Simulation summary

| formula | space group | case | experimental value | theory | remark | result |
|---|---|---|---|---|---|---|
| Ni<sub>3</sub>PdSi<sub>4</sub> | Pm, no. 6 | -1.5% (001) biaxial strain | - | PET-OMat-S (machine-learned potential) | - | strain energy per atom 4.478 meV/atom; ⟨σ<sub>∥</sub>⟩ (tension positive) -3.695 GPa |
| InPd<sub>2</sub>As | Pmn2<sub>1</sub>, no. 31 | - | - | r2SCAN | - | density of electronic states g(E) within roughly 0.2 eV on either side of the Fermi level 0.278 states/eV per atom |
| GaB2N2P | P3m1 | at 4 GPa | - | PBEsol | - | directionally averaged hole effective mass (harmonic mean) 0.371 m_0 |
| Ti<sub>4</sub>YLa<sub>3</sub>O<sub>12</sub> | Im-3m, no. 229 | - | - | PET-OMat-S (machine-learned potential) | - | average volume per atom 12 Å³ per atom |
| HfMoCN | P4/mmm, no. 123 | - | - | revPBE | - | density of electronic states g(E) within roughly 0.2 eV on either side of the Fermi level 0.606 states/eV per atom; Fermi velocity averaged over the Fermi surface 5.255 10⁵ m/s |
| cubic HgTe | F-43m, no. 216 | at a pressure of 4 GPa | HgTe (zinc blende, F-43m): highest zone-centre phonon 116 cm⁻¹ (film, 1.5 K, resonant Raman scattering) | PET-OMat-S (machine-learned potential) | without LO-TO splitting | top zone-centre optical mode 122 cm^-1 |
| MgGe2ZrO5 | P3m1 | -0.75% biaxial strain in the (0001) plane | - | r2SCAN+rVV10 | - | lattice parameter a 3.182 Å; c 15.39 Å; theoretical density 4.193 g/cm3; nearest-neighbor distance averaged over all atoms 2.010 Å; minimum distance from Ge to its nearest neighbors 2.039 Å; longest Ge–X distance (X = first-shell neighbor) 2.041 Å |
| trigonal Se | P3221 | - | bulk modulus 9.1 GPa (hexagonal, 298 K) | PBE+D3(BJ) | - | bulk modulus B 28 GPa |
| Sn<sub>2</sub>CdSe<sub>2</sub>Te | C2, no. 5 | - | - | PBEsol | - | density of electronic states g(E) within roughly 0.4 eV on either side of the Fermi level 0.158 states/eV per atom |
| thortveitite-type Zn<sub>2</sub>P<sub>2</sub>O<sub>7</sub> | - | at a pressure of 3 GPa | Zn2P2O7 (α, C2/c) at ambient pressure: density 4.13 g/cm³ (single crystal, X-ray density, X-ray diffraction) | r2SCAN | - | lattice parameter a 6.492 Å; lattice parameter b 8.210 Å; c 4.477 Å; theoretical density 4.375 g/cm3; nearest-neighbor distance averaged over all atoms 1.611 Å |
| Pt<sub>2</sub>Sb | P4/nmm, no. 129 | - | - | SevenNet-l3i5 (machine-learned potential) | - | elastic constant C<sub>11</sub> 139.2 GPa; elastic constant C<sub>12</sub> 124.9 GPa; elastic constant C<sub>13</sub> 132.7 GPa; elastic constant C<sub>33</sub> 230.2 GPa; elastic constant C<sub>44</sub> -13.49 GPa |
| In<sub>8</sub>NAs<sub>4</sub>Sb<sub>3</sub> | P3m1, no. 156 | - | - | PBEsol | - | average volume per atom 29 Å³ per atom |